B11 AuTi by GGA-PBE -> mean density of states in a window of roughly ±0.2 eV centred on E_F 0.545 states/eV per atom, mean Fermi speed 4.121 10⁵ m/s
wurtzite GaP in P63mc by GGA-PBE -> theoretical band gap 1.46 eV [experiment: GaP (P63mc): band gap = 2.19 eV (nanostructure, film, 10 K, photoluminescence excitation)]
BN in Fmm2, +3% equibiaxial strain in (010) by rev-vdW-DF2 -> lattice parameter a 2.589 Å, unit-cell edge length b 6.584 Å, c-axis lattice parameter 4.477 Å, mass per unit volume 2.160 g/cm³, mean distance to the closest neighbouring atom 1.493 Å, minimum first-shell distance around B 1.493 Å [experiment: unstrained BN (cubic, F-43m): density = 3.49 g/cm³ (polycrystal, compact pressed at 2440 C, no residual graphitic BN, water immersion)]
MoVTaP3 in P3m1 by GGA-PBEsol (remark: without LO-TO splitting) -> highest optical phonon frequency at Γ 433 cm^-1
BiNaTe2 in R-3m by PBE0@PBE -> theoretical band gap 2.15 eV
antifluorite SnMg2 in Fm-3m, at 1 GPa by PBE+SOC (remark: doubtful) -> mean density of states in a window of roughly ±0.2 eV centred on E_F 0.086 states/eV per atom
GaYN2 in P3m1 by DFT-LDA -> theoretical band gap 1.04 eV
CuAu-ordered InGaP2 in P-4m2 by GGA-PBE -> average electron effective mass 0.06 mₑ [experiment: InGaP2 (alloy, F-43m): electron mass = 0.092 m_e (film, optically detected cyclotron resonance)]
InAs by GGA-PBEsol -> lattice parameter a 6.090 Å, mass per unit volume 5.579 g/cm³, mean distance to the closest neighbouring atom 2.637 Å, average bond length from As to its 4 closest atoms 2.637 Å [experiment: a = 6.058 Å (cubic), density = 5.66 g/cm³ (given as specific gravity)]
Al3NiPtRh in P4mm by SevenNet-l3i5 (machine-learned potential) -> heat of formation -0.92 eV atom⁻¹
ZnBeSeTe in R3m, -3% equibiaxial strain in (0001) by HSE06@PBE -> theoretical band gap 2.41 eV
3R-RhCuO2 by RPBE -> theoretical minimum direct energy gap 1.076 eV
CdTe by GGA-PBEsol -> ΔE relative to the WZ phase -4.01 meV per atom
AlCuTa2 in P4/mmm by PET-OMat-S (machine-learned potential) -> lowest zone-center optical phonon frequency (negative if imaginary) 90.25 cm^-1
ordered Ba0.75Sr0.25Cl2 in Pm-3m by GGA-PBEsol -> compression modulus 35 GPa
RhLaSi3 in I4mm by PBEsol+SOC -> mean density of states in a window of roughly ±0.2 eV centred on E_F 0.355 states/eV per atom
HgAl2S4 in Fd-3m by PET-OMAD-S (machine-learned potential) -> lattice thermal conductivity (κ_xx + κ_yy + κ_zz)/3 at 300 K 3.356 W/(m·K), average lattice thermal conductivity of the isotopically pure crystal at 300 K 3.370 W/(m·K)
GaN, +0.8% equibiaxial strain in (11-20) by GGA-PBEsol (remark: doubtful) -> mean biaxial stress (tension positive) 2.821 GPa
beta-SiC, -2% uniaxial deformation along [110] by GFN1-xTB (tight binding) -> average electron effective mass 0.43 mₑ [experiment: unstrained SiC (zincblende, F-43m): electron mass = 0.31 m_e]
GaScCu2O4 in R-3m, superlattice with 1/1 periodicity by GGA-PBEsol -> V/N 11.7 Å³/atom
MoTaC2 in P-3m1 by PET-OMAD-S (machine-learned potential) -> V/N 10.8 Å³/atom
Mo2Zr2CN in I-4m2 by MACE-MPA-0 (machine-learned potential) -> lowest zone-center optical phonon frequency (negative if imaginary) -153.7 cm^-1
ScZrN2 in Pmmn, superlattice with 2/2 periodicity by PET-OMat-S (machine-learned potential) -> compression modulus 215 GPa
AlN, -1% equibiaxial strain in (0001) by PET-MAD-S 1.6+D3(BJ) (machine-learned potential) -> energy difference ΔE with respect to the unstrained lattice 2.989 meV per atom, mean biaxial stress (tension positive) -4.749 GPa
SnPtO2 in R-3m by r²SCAN -> heat of formation -0.74 eV atom⁻¹
ZnSe by r2SCAN+D3(BJ) -> m_h* (harmonic average over directions) 0.281 mₑ [experiment: hole mass = 0.6 m_e (zincblende, 300 K)]
AlBNP in P3m1, +2.4% biaxial strain in the (0001) plane by GGA-PBE -> V/N 12.1 Å³/atom
fluorite-type LaH2 in Fm-3m, +2% equibiaxial strain in (001) by DFT-LDA -> V/N 14.5 Å³/atom [experiment: unstrained LaH2 (Fm-3m): volume = 15.09 Å³/atom (diffraction)]
half-Heusler NiScSb in F-43m by GGA-PBEsol -> lattice parameter a 6.030 Å, mass per unit volume 6.827 g/cm³, mean distance to the closest neighbouring atom 2.611 Å [experiment: a = 6.07 Å (X-ray diffraction)]
α-Zr in P63/mmc by GGA-PBEsol -> V/N 22.5 Å³/atom [experiment: volume = 23.28 Å³/atom (diffraction)]
HfMoWC2 in R3m by PBE+rVV10L -> mean density of states in a window of roughly ±0.2 eV centred on E_F 0.669 states/eV per atom
B2 AgMg in Pm-3m, at 5 GPa by GGA-PBEsol -> V/N 16.7 Å³/atom [experiment: AgMg (Pm-3m) at ambient pressure: volume = 18.16 Å³/atom (diffraction)]